{"compound": "Co2NF", "space_group": "P-4m2", "system": "under 5 GPa pressure", "method": "PBEsol", "lattice constant a [Å]": 2.691, "lattice constant c [Å]": 5.372, "density [g/cm³]": 6.438, "mean distance to the nearest neighbour [Å]": 1.829, "mean distance from the Co site to its 2 nearest neighbours [Å]": 1.750}
{"compound": "MgTiGeO5", "space_group": "Amm2", "system": "(010) plane strained biaxially by +1.2%", "method": "PBEsol", "lattice constant a [Å]": 10.00, "lattice constant b [Å]": 3.637, "lattice constant c [Å]": 9.848, "density [g/cm³]": 4.169, "mean distance to the nearest neighbour [Å]": 1.886, "shortest distance from Mg to its first shell of neighbours [Å]": 1.971}
{"compound": "CoAgNi", "space_group": "P3m1", "system": "uniaxially strained by -1.5% along [0001]", "method": "PBEsol", "remark": "doubtful", "lattice constant a [Å]": 2.635, "lattice constant c [Å]": 6.281, "density [g/cm³]": 9.918, "mean distance to the nearest neighbour [Å]": 2.461, "shortest distance from Ag to its first shell of neighbours [Å]": 2.635, "longest distance from Ag to its first shell of neighbours [Å]": 2.710}
{"compound": "c-Na3PSe4", "method": "PBEsol", "lattice constant a [Å]": 7.237, "density [g/cm³]": 3.644, "mean distance to the nearest neighbour [Å]": 2.504, "expt.": "a = 7.309 Å (powder)"}
{"compound": "Mg6O4SeS", "space_group": "P-3m1", "method": "PBEsol", "lattice constant a [Å]": 3.242, "lattice constant c [Å]": 16.20, "density [g/cm³]": 3.612, "mean distance to the nearest neighbour [Å]": 2.259}
{"compound": "NaCu3Ru2S6", "space_group": "C2/m", "method": "PBE", "lattice constant a [Å]": 6.369, "lattice constant b [Å]": 11.02, "lattice constant c [Å]": 7.296, "density [g/cm³]": 4.188, "mean distance to the nearest neighbour [Å]": 2.242, "β of the conventional cell [°]": 109.6}
{"compound": "Sn2Ge5Si5", "space_group": "P3m1", "system": "uniaxially strained by +3% along [11-20]", "method": "PBE", "lattice constant a [Å]": 4.101, "lattice constant c [Å]": 19.99, "density [g/cm³]": 4.151, "mean distance to the nearest neighbour [Å]": 2.467, "shortest distance from Si to its first shell of neighbours [Å]": 2.354, "longest distance from Si to its first shell of neighbours [Å]": 2.625}
{"compound": "HfSnPtSe6", "space_group": "P3m1", "system": "uniaxially strained by +2% along [1-100]", "method": "PBE+D3(BJ)", "lattice constant a [Å]": 3.818, "lattice constant c [Å]": 16.95, "density [g/cm³]": 7.591, "mean distance to the nearest neighbour [Å]": 2.639, "shortest distance from Se to its first shell of neighbours [Å]": 2.525, "longest distance from Se to its first shell of neighbours [Å]": 2.736}
{"compound": "CoCuAl3", "space_group": "P3m1", "method": "PBEsol", "lattice constant a [Å]": 4.040, "lattice constant c [Å]": 4.896, "density [g/cm³]": 4.882, "mean distance to the nearest neighbour [Å]": 2.410, "shortest distance from Al to its first shell of neighbours [Å]": 2.376, "longest distance from Al to its first shell of neighbours [Å]": 3.070}
{"compound": "Pb7S4Se3", "space_group": "R-3m", "system": "+2.25% uniaxial strain along [0001]", "method": "PBE", "lattice constant a [Å]": 4.279, "lattice constant c [Å]": 75.60, "density [g/cm³]": 7.544, "mean distance to the nearest neighbour [Å]": 3.045, "shortest distance from S to its first shell of neighbours [Å]": 3.022, "longest distance from S to its first shell of neighbours [Å]": 3.026}
{"compound": "LaNiZnSi", "space_group": "Cmmm", "method": "PBE", "lattice constant a [Å]": 4.160, "lattice constant b [Å]": 16.94, "lattice constant c [Å]": 4.336, "density [g/cm³]": 6.327, "mean distance to the nearest neighbour [Å]": 2.555}
{"compound": "klockmannite CuSe", "space_group": "P63/mmc", "method": "r²SCAN+D3(BJ)", "lattice constant a [Å]": 3.964, "lattice constant c [Å]": 17.20, "density [g/cm³]": 6.068, "mean distance to the nearest neighbour [Å]": 2.350, "shortest distance from Cu to another atom [Å]": 2.288, "expt.": "a = 3.94, c = 17.26 Å (hexagonal), density 5.99 g/cm³ (klockmannite (α))"}
{"compound": "Lu3CuS3Te2", "space_group": "P-62m", "method": "PBE", "lattice constant a [Å]": 9.380, "lattice constant c [Å]": 4.301, "density [g/cm³]": 4.762, "mean distance to the nearest neighbour [Å]": 2.483, "shortest distance from Te to its first shell of neighbours [Å]": 2.944, "longest distance from Te to its first shell of neighbours [Å]": 2.944}
{"compound": "Al3P2As", "space_group": "P-3m1", "system": "+2% biaxial strain in the (0001) plane", "method": "r²SCAN", "lattice constant a [Å]": 3.670, "lattice constant c [Å]": 8.832, "density [g/cm³]": 3.511, "mean distance to the nearest neighbour [Å]": 2.558, "shortest distance from Al to its first shell of neighbours [Å]": 2.535, "longest distance from Al to its first shell of neighbours [Å]": 2.643}
{"compound": "MgNi4S6", "space_group": "R-3", "system": "uniaxially strained by -1.5% along [0001]", "method": "r²SCAN", "lattice constant a [Å]": 5.900, "lattice constant c [Å]": 15.95, "density [g/cm³]": 4.677, "mean distance to the nearest neighbour [Å]": 2.310, "shortest distance from S to its first shell of neighbours [Å]": 2.288, "longest distance from S to its first shell of neighbours [Å]": 2.474}
{"compound": "W5MoN6", "space_group": "P-6m2", "method": "PBE", "lattice constant a [Å]": 2.870, "lattice constant c [Å]": 17.42, "density [g/cm³]": 14.69, "mean distance to the nearest neighbour [Å]": 2.190, "shortest distance from Mo to its first shell of neighbours [Å]": 2.240, "longest distance from Mo to its first shell of neighbours [Å]": 2.240}